DFT results

According to DFT-HSE06, a neutral Si vacancy (site 1 of 2) in Ge3Si3N8 in C2 (28-atom cell) has a computed max. energy gap near EF of 1.734 eV, a computed highest occupied to lowest unoccupied eigenvalue gap of 1.514 eV, a total spin magnetic moment of the cell of 4 μ_B and a maximum spin magnetic moment on a single atom of 0.546 μ_B. According to DFT-PBE, a neutral missing oxygen atom (site 4 of 6) in CdZn2O3 in P3m1, #156 (calculated in a cell of 36 atoms) has a computed max. energy gap near EF of 0.586 eV and a computed highest occupied to lowest unoccupied eigenvalue gap of 0.586 eV. According to HSE06@PBE, MgZn2O3 in Pmm2, #25 has a computed max. energy gap near EF of 3.034 eV and a computed highest occupied to lowest unoccupied eigenvalue gap of 3.034 eV. Experiment gives MgZn2O3 (alloy, P63mc) a band gap of 3.99 eV (film, optical transmission). At the DFT-HSE06 level, Zr2N2O in P21/m shows a computed max. energy gap near EF of 2.108 eV and a computed highest occupied to lowest unoccupied eigenvalue gap of 2.108 eV. At the DFT-HSE06 level, a neutral K-on-Rb antisite in RbKH2 in R-3m (28-atom cell) shows a computed max. energy gap near EF of 4.247 eV and a computed highest occupied to lowest unoccupied eigenvalue gap of 4.247 eV. According to HSE06@PBE, the neutral oxygen self-interstitial in scheelite-type barium tungsten oxide in I4_1/a, #88 (calculated in a cell of 24 atoms) has a computed max. energy gap near EF of 5.855 eV and a computed highest occupied to lowest unoccupied eigenvalue gap of 5.855 eV. According to DFT-PBE, Si6ON7 in Pm (far pair) has a computed max. energy gap near EF of 1.886 eV and a computed highest occupied to lowest unoccupied eigenvalue gap of 1.886 eV. At the DFT-PBE level, oxygen-site nitrogen in stishovite (silicon dioxide) in P4_2/mnm, #136 (25% N doping) shows a computed max. energy gap near EF of 3.076 eV and a computed highest occupied to lowest unoccupied eigenvalue gap of 0.000 eV. When undoped SiO2 (P42/mnm) is measured, the optical gap is 8.75 eV (single crystal, 290 K, optical absorption threshold). At the HSE06+D3(BJ) level, a neutral missing selenium atom in antifluorite dilithium selenide (calculated in a cell of 48 atoms) shows a computed max. energy gap near EF of 1.883 eV and a computed highest occupied to lowest unoccupied eigenvalue gap of 1.830 eV. At the HSE06@PBE level, a neutral oxygen interstitial defect in ordered In0.5Ga0.5N in P3m1, #156 (calculated in a cell of 36 atoms) shows a computed max. energy gap near EF of 1.570 eV and a computed highest occupied to lowest unoccupied eigenvalue gap of 1.570 eV. In experiments on In0.5Ga0.5N (alloy, wurtzite, P63mc), the band gap is 1.75 eV (film, 295 K, optical absorption). At the DFT-HSE06 level, the neutral potassium self-interstitial in K3BaSe2Cl in P4/mmm, #123 (calculated in a cell of 28 atoms) shows a computed max. energy gap near EF of 1.093 eV and a maximum spin magnetic moment on a single atom of 0.007 μ_B. According to DFT-r2SCAN, N substituting for O in MnIn2O4 in I41/amd (1 in 16) has a computed max. energy gap near EF of 0.340 eV and a computed highest occupied to lowest unoccupied eigenvalue gap of 0.340 eV. According to HSEsol, PbSi5C6 in P3m1, #156 has a computed max. energy gap near EF of 0.956 eV and a computed highest occupied to lowest unoccupied eigenvalue gap of 0.956 eV. According to PBE0, neutral antisite selenium on the mercury sublattice in HgZnSeTe in R3m, #160 (calculated in a cell of 28 atoms) (remark: doubtful) has a computed max. energy gap near EF of 1.079 eV and a computed highest occupied to lowest unoccupied eigenvalue gap of 1.079 eV. According to MS2, Al substituting for Si (next to 4 Si) in GeSi2 in P3m1 (1 in 16) has a computed max. energy gap near EF of 0.832 eV and a computed highest occupied to lowest unoccupied eigenvalue gap of 0.000 eV. According to AM05, nitrogen-site oxygen in aluminium nitride (AlN) (25% O doping) (remark: doubtful: the moment doesn't fit the electron count, so bands are partly filled on this k-mesh) has a computed max. energy gap near EF of 2.076 eV and a computed highest occupied to lowest unoccupied eigenvalue gap of 0.000 eV. Experimentally, undoped AlN (P63mc) has a band gap of 6.28 eV. According to DFT-r2SCAN, a neutral Li vacancy (site 1 of 2) in Li2TaNbO6 in R3 (40-atom cell) has a computed max. energy gap near EF of 3.715 eV and a computed highest occupied to lowest unoccupied eigenvalue gap of 0.000 eV. At the DFT-PBE level, α-trisilicon tetranitride in P31c, #159 shows a computed max. energy gap near EF of 4.740 eV and a computed highest occupied to lowest unoccupied eigenvalue gap of 4.740 eV. In experiments on Si3N4 (P31c), the optical gap is 5.6 eV (powder, diffuse reflectance edge). According to DFT-HSE06, a freestanding sheet of GeBiSbTe4 has a computed max. energy gap near EF of 0.558 eV and a computed highest occupied to lowest unoccupied eigenvalue gap of 0.558 eV. According to PBE0, oxygen-site phosphorus in ceria (cerium(IV) oxide) in Fm-3m, #225 (1 of 16 replaced) has a computed max. energy gap near EF of 1.747 eV, a computed highest occupied to lowest unoccupied eigenvalue gap of 0.000 eV, a total spin magnetic moment of the cell of 1 μ_B and a maximum spin magnetic moment on a single atom of 0.294 μ_B. In the lab, undoped CeO2 (Fm-3m) shows a band gap of 3.2 eV (approximate value). According to DFT-HSE06, ordered Sn0.5Ge0.5Se2 in I-4, #82 (biaxially strained by +0.8% in the (001) plane) has a computed max. energy gap near EF of 2.230 eV and a computed highest occupied to lowest unoccupied eigenvalue gap of 2.230 eV. At the HSEsol level, ordered Mg0.5Zn0.5O in Pmc2_1, #26 shows a computed max. energy gap near EF of 3.744 eV and a computed highest occupied to lowest unoccupied eigenvalue gap of 3.744 eV. In the lab, Mg0.5Zn0.5O (alloy) shows a band gap of 4.5 eV (film). At the PBE0 level, neutral antisite magnesium on the titanium sublattice in Mg2TiSiO6 in R3, #146 (calculated in a cell of 40 atoms) shows a computed max. energy gap near EF of 4.218 eV, a computed highest occupied to lowest unoccupied eigenvalue gap of 0.000 eV, a total spin magnetic moment of the cell of 2 μ_B and a maximum spin magnetic moment on a single atom of 0.339 μ_B. According to DFT-PBE, aluminum-site zinc (site 3 of 4) in Al4BAs4Sb in Cm, #8 (12.5% Zn doping) has a computed max. energy gap near EF of 0.217 eV and a computed highest occupied to lowest unoccupied eigenvalue gap of 0.000 eV.